- CsRbCoH5 (space group P21/m): DFT-PBEsol calculated least direct gap 0.95 eV
- CsLiTiSe₃ (space group #36): DFT-HSE06 calculated band gap 1.94 eV
- Na₂ThTi₃O₉ (space group #165): DFT-r2SCAN energy of formation -3.24 eV/atom
- SrI2 (space group Fm-3m): r²SCAN+rVV10 lowest optical vibration 88 cm⁻¹, top vibration frequency 138 cm⁻¹
- MnRuAs (space group #62): DFT-r2SCAN largest atomic moment 3.96 μB, magnetisation 0.00 T, size of the spin polarisation at Fermi level 0.0 %, lead of parallel spins over the best other order -19 meV per magnetic atom; vs measured: MnRuAs (P-62m): net moment = 1.32 μB/atom (from the saturation magnetisation)
- Zr2NbSb (space group I-42m): DFT-r2SCAN net moment 0.00 μB/atom
- silver bromide (AgBr) (space group #63): vdW-DF-cx net moment 0.00 μB/atom
- GeMoN₂S (space group #156): DFT-r2SCAN volume 13.8 Å³/atom
- Y₂AsTe (space group #194): DFT-r2SCAN net moment 0.00 μB/atom
- Sb(TeO₃)Br (space group #156): r²SCAN+rVV10 volume 19.3 Å³/atom
- NaSnS2 (space group R-3m): r²SCAN+rVV10 volume 21.6 Å³/atom
- Rh2ZnH2 (space group Imm2): DFT-PBEsol density 10.10 g/cm³, states at Fermi level 0.34 per eV per atom
- ScCrS₃ (space group #161): r²SCAN+rVV10 energy of formation -1.56 eV/atom
- germanium telluride (GeTe) (space group #62): DFT-HSE06 calculated least direct gap 0.82 eV
- ZrHCl (space group #166): DFT-r2SCAN net moment 0.00 μB/atom
- B19 TiPd (space group #51): r²SCAN, for the best-conducting or the mean polarisation (remark: above a zero of ε1 at 1.98 eV that is too damped to count) energy of the lowest plasmon for the best-conducting or the mean polarisation 11.31 eV
- CsIn₃ (space group #119): G0W0 with spin-orbit coupling calculated band gap 0.25 eV
- CAS2 (CaAl₂Si₂O₈) (space group #81): DFT-r2SCAN volume 13.9 Å³/atom; vs measured: CaAl2Si2O8 (P-1): volume = 12.87 Å³/atom (diffraction)
- Sc₃Mg (space group #194): DFT-PBEsol (remark: the magnetic order is undecided) net moment 0.16 μB/atom
- SmTiTaO6 (space group Pna21): DFT-r2SCAN electronic permittivity 5.17, lowest optical vibration 60 cm⁻¹, highest vibration at Γ, with the longitudinal shift 857 cm⁻¹, width of negative permittivity between 770 and 1250 cm⁻¹ 0 cm⁻¹
- KBiP2S6 (space group Pc): r²SCAN+rVV10 volume 23.5 Å³/atom; vs measured: KBiP2S6 (P21): volume = 24.25 Å³/atom (293 K, diffraction)
- NiAs-type manganese selenide: DFT-HSE06 energy of formation -1.05 eV/atom; vs measured: MnSe (Fm-3m): formation enthalpy = -156 kJ/mol (give or take 0.054, at 298 K, by Knudsen effusion)
- Li₁₁Si₆As₅Te₂₂ (space group #5), gap: HSE06, wavelength: 589, thickness: 30: r²SCAN+rVV10 with independent particles and HSE06's gap, where absorption reaches 1 per μm (remark: by direct transitions alone, 0.23 eV above the indirect gap) photon energy at which absorption reaches 1 per μm 1.65 eV
- Rb2TlPo6 (space group I4/mmm): r²SCAN+rVV10 share of sunlight that a flat surface absorbs 33 %, plasmonic quality −ε1/ε2 at 633 nm 5.67, reflectance at 633 nm 70 %, transmittance of daylight through a film 10 nm thick 82 %, contrast of the reflectance between polarisations at 633 nm 74 points